DFT results

Q: What does mBJ give for Zr3Si3N8 (space group C2) (at 4 GPa)?
A: The calculated smallest direct gap is 2.261 eV.

Q: What does RPBE give for trigonal ordered LiCl0.5Br0.5 (space group P3m1) (+1% biaxial strain in the (0001) plane)?
A: The calculated smallest direct gap is 5.534 eV.

Task: estimate the PBE result for trigonal La1 Lu1 O3 (space group P3m1) (-0.8% uniaxial strain along [0001]) (remark: without LO-TO splitting).
Answer: highest zone-center phonon frequency 515 cm⁻¹

Q: What does HSE06@PBE give for trigonal ordered MoS1.5Se0.5 (space group P3m1) (-0.5% uniaxial strain along [1-100])?
A: The calculated band gap is 1.17 eV.
Measurements on MoS1.5Se0.5 (alloy, P63/mmc) find an optical gap of 1.79 eV (1 layer, photoluminescence).

Task: estimate the PBEsol result for an ultrathin sheet of Se1 Te1 Zr1.
Answer: density of states within about 0.2 eV of the Fermi level 0.222 states/eV per atom

Task: estimate the SevenNet-l3i5 (machine-learned potential) result for tetragonal O6 Pb2 Ru1 Sn1 (space group P4/mmm).
Answer: volume 13.4 Å³ per atom

Q: What does r2SCAN give for rocksalt GeSe (at 2 GPa)?
A: The volume is 21.5 Å³ per atom.
When GeSe (Pnma) at ambient pressure is measured, the volume is 22.91 Å³/atom (diffraction).

Q: What does PBEsol give for hexagonal Mo2 N3 Ta1 (space group P-6m2)?
A: The volume is 10.1 Å³ per atom.

Q: What does r2SCAN give for anti-K2NiF4-type Ca4Sb2O (-1% biaxial strain in the (001) plane)?
A: The calculated smallest direct gap is 1.507 eV.

Task: estimate the MACE-MPA-0 (machine-learned potential) result for ScNiZn2 (space group Fm-3m).
Answer: formation energy -0.31 eV per atom

Task: estimate the RPBE result for rhombohedral Hf3 N4 Nb1 (space group R-3m) (-1% biaxial strain in the (0001) plane) (remark: doubtful).
Answer: density of states within about 0.2 eV of the Fermi level 0.351 states/eV per atom

Q: What does HSE06@PBE give for Al1 As1 (-2% uniaxial strain along [111])?
A: The calculated smallest direct gap is 2.487 eV.
In the lab, unstrained Al1 As1 (zincblende, F-43m) shows a smallest direct gap of 3.14 eV (300 K, transmission).

Task: estimate the MACE-MPA-0 (machine-learned potential) result for tetragonal Er1 Fe1 Ni1 Si2 (space group I-4m2).
Answer: bulk modulus 134 GPa

Task: estimate the PET-OMat-S (machine-learned potential) result for TiNbO4 (space group Cmmm) (+2% uniaxial strain along [001]).
Answer: energy relative to the unstrained cell 3.920 meV/atom and uniaxial stress, positive in tension 5.262 GPa

Q: What does PBE+D3(BJ) give for WMoS2Se2 (space group P-6m2) (-1.5% biaxial strain in the (0001) plane)?
A: The lattice constant a is 3.163 Å, the lattice constant c is 12.52 Å, the density is 7.681 g/cm³, the mean distance to the nearest neighbour is 2.459 Å, the shortest distance from S to its first shell of neighbours is 2.410 Å and the longest distance from S to its first shell of neighbours is 2.410 Å.

Q: What does PBE0@PBE give for GaB3N3As (space group Pmm2)?
A: The calculated band gap is 2.09 eV.

Task: estimate the PBEsol result for Fe2Pd3Ag3 (space group P4mm) (remark: doubtful: it includes the strain energy of another functional's geometry).
Answer: formation energy 0.14 eV per atom

Q: What does GFN1-xTB (tight binding) give for 2H-WSe2 (space group P63/mmc)?
A: The hole mass (harmonic mean over directions) is 0.770 m_e, the shear modulus (Hill average) is 40.08 GPa, the Young's modulus (Hill average) is 96.75 GPa, the elastic constant C11 is 183.2 GPa and the elastic constant C12 is 24.09 GPa.
Experimentally, WSe2 (1H monolayer, P63/mmc) has a hole mass of 0.4 m_e (monolayer, doped, scanning SET compressibility). Experimentally, WSe2 (P63/mmc) has a Young's modulus of 258.6 GPa (monolayer).

Task: estimate the LDA result for tetragonal C1 Ge3 (space group P-4m2).
Answer: elastic constant C44 84.78 GPa, Poisson's ratio (Hill average) 0.226, Vickers hardness (empirical estimate) 10.27 GPa, longitudinal speed of sound in a polycrystal 5.810 km/s, transverse speed of sound in a polycrystal 3.457 km/s and elastic Debye temperature 445.2 K

Q: What does PBE give for tetragonal Ga1 N2 Y1 (space group P-4m2)?
A: The lowest optical phonon at the zone centre (negative if imaginary) is 159.7 cm⁻¹ and the mean electronic relative permittivity is 7.133.

Q: What does PBE give for orthorhombic Cu1 Li1 O1 (space group Cmcm)?
A: The volume is 13.2 Å³ per atom.
As measured, Cu1 Li1 O1 (I4/mmm) has a volume of 11.50 Å³/atom (diffraction).

Task: estimate the PET-OMAD-S (machine-learned potential) result for cubic LaAlO3 (space group Pm-3m) (+1.5% uniaxial strain along [110]).
Answer: energy relative to the unstrained cell 2.663 meV/atom and uniaxial stress, positive in tension 5.110 GPa

Q: What does GW (G0W0@PBE) give for GeSiO4 (space group Cmmm)?
A: The calculated band gap is 4.94 eV.

Q: What does GW (G0W0@PBE) give for rhombohedral Be1 F6 Pd1 (space group R-3)?
A: The calculated band gap is 3.69 eV.

Q: What does r2SCAN give for cubic Ca3 Pb1 (space group Pm-3m) (-0.8% uniaxial strain along [001])?
A: The volume is 31.9 Å³ per atom.

Task: estimate the LDA result for Cs2PNO6 (space group Pm) (+2% biaxial strain in the (100) plane).
Answer: calculated band gap 2.84 eV

Task: estimate the PET-OMat-S (machine-learned potential) result for hexagonal Co4 Sc1 Si1 (space group P-6m2) (+2.4% biaxial strain in the (0001) plane).
Answer: energy relative to the unstrained cell 10.10 meV/atom and mean in-plane stress, positive in tension 5.047 GPa

Task: estimate the HSE06@PBE result for rhombohedral ordered Na0.5Li0.5NbO3 (space group R3) (+0.75% biaxial strain in the (11-20) plane).
Answer: calculated band gap 5.03 eV

Task: estimate the PBEsol result for ZnSnO3 (space group R32) (remark: without LO-TO splitting).
Answer: highest zone-center phonon frequency 644 cm⁻¹

Task: estimate the RPBE result for Al2Co (space group P-3m1).
Answer: elastic constant C44 25.40 GPa

Q: What does PBEsol give for rhombohedral Mn1 Se1 (space group R-3m) (-1% biaxial strain in the (11-20) plane)?
A: The net magnetic moment is 0.00 μB per atom.

Task: estimate the rev-vdW-DF2 result for zincblende HfC (space group F-43m) (-1.2% uniaxial strain along [111]).
Answer: volume 15.5 Å³ per atom